Simulation summary

DFT (LDA) predicts that LiMgGa2 (P2/m) has a calculated E_gap of 0.00 eV. optB88-vdW predicts that Ge2S3Te (P3m1) has a calculated E_gap of 0.00 eV. PBE+D3(BJ) predicts that In2SeS (P-6m2) (+1.5% biaxial strain in the (0001) plane, other dimensions held) has a calculated E_gap of 0.30 eV. HSE06@PBE predicts that PbSe (Cmcm) has a calculated E_gap of 1.17 eV. In experiments on PbSe (phase not stated), the band gap is 0.27 eV (bulk). DFT (r2SCAN) predicts that In4As3Sb (Fmm2) (remark: doubtful: so small a gap may close between the k-points) has a calculated E_gap of 0.03 eV. PBEsol0 predicts that HfSn2GeO8 (P2/m) has a calculated E_gap of 3.61 eV. HSE06@PBE predicts that AlBN2 (Pmm2) has a calculated E_gap of 3.86 eV. DFT (PBEsol) predicts that BaCl2 (Pnma) (on the lattice of BaBr2) has a calculated E_gap of 5.09 eV. DFT (PBE) predicts that LaRhGe3 (I4mm) (+2% biaxial strain in the (001) plane) has a calculated E_gap of 0.00 eV. Experiment gives unstrained LaRhGe3 (I4mm) a band gap of 0 eV (a metal, no gap). DFT (r2SCAN) predicts that SiSCl2 (C2/m) has a calculated E_gap of 0.00 eV. hybrid DFT (HSE06) predicts that tetragonal BaSnF4 (-1.6% biaxial strain in the (001) plane) has a calculated E_gap of 4.52 eV. PBE0@PBE gives Ga3AlSbPAs2 (Pm) (+0.75% biaxial strain in the (001) plane) a calculated E_gap of 1.76 eV. hybrid DFT (HSE06) predicts that Li2VNbO6 (R3) (on the lattice of Li2TaNbO6) has a calculated E_gap of 3.91 eV. PBE0 predicts that ScAlN2 (P-3m1) has a calculated E_gap of 2.01 eV. revPBE predicts that a sheet of SnSiSSe3 has a calculated E_gap of 0.25 eV. GW (G0W0@LDA) gives Sn2S3Se (P3m1) (at 1 GPa) a calculated E_gap of 0.81 eV. HSE06@PBE predicts that wurtzite MgTe (+3% biaxial strain in the (10-10) plane) has a calculated E_gap of 2.79 eV. Experiment gives unstrained MgTe (β, wurtzite, P63mc) a band gap of 3.49 eV (direct). DFT (PBE) predicts that a sheet of BiSb3Se4Te2 (-1.6% biaxial strain in its plane) has a calculated E_gap of 0.91 eV. PBEsol0 gives HfSnO4 (Pmma) (-4.5% biaxial strain in the (100) plane) a calculated E_gap of 5.69 eV. GW (G0W0@PBE) gives tetragonal SiS2 a calculated E_gap of 4.03 eV. DFT (PBE) gives InGa3AlSb5 (Imm2) (+1.2% biaxial strain in the (001) plane) a calculated E_gap of 0.00 eV. PBE+D3(BJ) predicts that TaWS2Se2 (P3m1) (+1.2% biaxial strain in the (0001) plane) has a calculated E_gap of 0.00 eV. DFT (LDA) gives Sn2SSe (P4/mmm) (on the lattice of Cd2SSe) a calculated E_gap of 0.00 eV. PW91 gives CsAlO2 (Fd-3m) a calculated E_gap of 4.27 eV. HSE06@PBE predicts that MoO3-II (P21/m) (+0.5% uniaxial strain along [010]) has a calculated E_gap of 3.30 eV. Experiment gives unstrained MoO3 (orthorhombic, Pnma) a band gap of 3.03 eV (powder, UV-vis diffuse reflectance). PBE+D3 gives In2Ga2P3As (Pm) a calculated E_gap of 0.65 eV. DFT (PBE) predicts that Ni3Ag3In2 (Pm) has a calculated E_gap of 0.00 eV. DFT (PBEsol) gives CoTi2O4 (Fd-3m) (on the lattice of CoCr2O4) a calculated E_gap of 0.00 eV. DFT (r2SCAN) predicts that Ag2S (Pn-3m) has a calculated E_gap of 1.91 eV. As measured, Ag2S (P21/c) has a band gap of 0.92 eV (powder, diffuse reflectance spectroscopy). DFT (LDA) predicts that Ga2Al2P3As (Amm2) (+2.4% uniaxial strain along [010]) has a calculated E_gap of 1.20 eV. HSE06@PBE predicts that CdS (P63mc) (on the lattice of CdSe) has a calculated E_gap of 1.76 eV. As measured, unstrained CdS (P63mc) has a band gap of 2.4 eV (295 K). HSE06@PBE predicts that Sn4S7Se (P3m1) (-1.2% biaxial strain in the (0001) plane) has a calculated E_gap of 1.31 eV.